orthorhombic NbCuSi in No. 62, spin-orbit: if heavy by r2SCAN meta-GGA => ω_ln 22.1 meV, λ × mean-squared phonon energy from r2SCAN (SOC correction included, if any) 57 meV²
scheelite zirconium orthogermanate, temperature: 600 by r2SCAN meta-GGA => r2SCAN-BTE phonon thermal conductivity at 600 K, maximised over all directions 7.57 W/mK, direction-averaged phonon thermal conductivity of the isotopically pure crystal at 600 K from the Boltzmann transport equation with r2SCAN 6.78 W/mK, fractional four-phonon contribution to the inverse lifetime of heat-carrying phonons at 600 K from Boltzmann transport theory at the r2SCAN level 4.3 %, cutoff MFP giving half of the total lattice thermal conductivity at 600 K by the BTE with the r2SCAN meta-GGA 14.2 nm, r2SCAN-BTE κ_l ∥ a at 600 K 7.57 W/mK, phonon thermal conductivity along b at 600 K from r²SCAN Boltzmann transport calculations 7.57 W/mK
tetragonal Cu2InAlS4 in No. 82 by HSE06 hybrid DFT => calculated smallest direct gap 2.08 eV, calculated electronic band gap E_g with SOC included 2.06 eV
orthorhombic La5Pd2Ga3 in No. 63 by r2SCAN meta-GGA => density 7.03 g cm⁻³, decomposition energy (negative if stable) 64 meV atom⁻¹, atomization energy per atom 4.33 eV/atom, DOS at the Fermi level 0.70 per eV per atom
α-germanium(II) selenide in No. 62 by Boltzmann equation in r²SCAN+D4 => proportion of κ_L due to wave-like phonon tunnelling at 300 K (Boltzmann equation, r2SCAN) 2.00 %, κ_l,avg (300 K, phonon BTE, r2SCAN) 4.88 W/mK, mode-averaged phonon linewidth normalized by frequency at 300 K in r2SCAN with van der Waals corrections 0.9 %, smallest principal value of the lattice thermal conductivity tensor at 300 K from the Boltzmann transport equation with r²SCAN 1.46 W/mK, lattice thermal conductivity anisotropy κ_max/κ_min at 300 K (dispersion-corrected r2SCAN) 6.4; vs measured: thermal conductivity = 1.57 W/(m K) (polycrystal, 94% dense, 300 K, laser flash)
tetragonal YIr3P(1 1 0) surface in No. 107 by r2SCAN meta-GGA => surface energy σ 1.84 J/m2
monoclinic HgCd2Se3 in No. 9 by AMSET without the carriers' screening of phonons (r²SCAN's bands fitted to HSE06's, with spin-orbit coupling) => POP share of the total hole scattering rate at 300 K (pure crystal) 95 %, thermoelectric power factor (PF) anisotropy ratio, best/worst axis, with hole doping optimized for the best axis (AMSET, T = 300 K) 1.0, maximum p-type power factor along the best axis at 300 K from AMSET 6.2 μW/(cm K²), electrical conductivity σ computed with AMSET for 10¹⁹ cm⁻³ hole doping at 300 K 36 S/cm, AMSET-calculated mobility at 300 K for a hole concentration of 10¹⁹ cm⁻³ 22 cm²/Vs
tetragonal GaSi2As in No. 122 by r²SCAN+rVV10 => formation enthalpy 0.00 eV/atom
orthorhombic Zr3TaN2 in No. 63 by r2SCAN meta-GGA => net spin moment 0.00 μB per atom
tetragonal Ca2ZnN2 in No. 139 by G0W0 with spin-orbit coupling => calculated band gap 1.88 eV; vs measured: optical gap = 1.6 eV (roughly, an indirect gap, at 300 K, by diffuse reflectance, on a polycrystal)
tetragonal dizirconium silicide (Zr2Si) in No. 140, (2 1 1) facet by r2SCAN meta-GGA => surface energy σ 2.07 J/m2
tetragonal Fe5Ni4 in No. 139 by r2SCAN meta-GGA => density 8.41 g cm⁻³, decomposition energy (negative if stable) 43 meV atom⁻¹, atomization energy per atom 4.70 eV/atom, DOS at the Fermi level 0.44 per eV per atom
Ag3Cu3P2S8 in P1 by HSE06 hybrid DFT => calculated band gap 2.37 eV; vs measured: Ag1.5Cu1.5PS4 (alloy, Pmn21): band gap = 2.37 eV (diffuse reflectance)
triclinic KMg2FeAlSi3O12 in No. 1 by Boltzmann equation in r²SCAN (remark: without scattering by spins) => r2SCAN Boltzmann-transport lattice thermal conductivity anisotropy (highest/lowest direction) at 300 K 12.72, smallest principal value of the lattice thermal conductivity tensor at 300 K from the Boltzmann transport equation with r²SCAN 0.68 W/mK, κ_l,avg (300 K, phonon BTE, r2SCAN) 5.75 W/mK, r²SCAN κ_l,avg at T = 300 K and grain size d = 50 nm 4.3 W/mK
tetragonal TaRu2(0 0 1) surface in No. 139 by r²SCAN+rVV10 => work function 4.39 eV
orthorhombic ditantalum carbide (Ta2C) in No. 60 by r2SCAN meta-GGA => net spin moment 0.00 μB per atom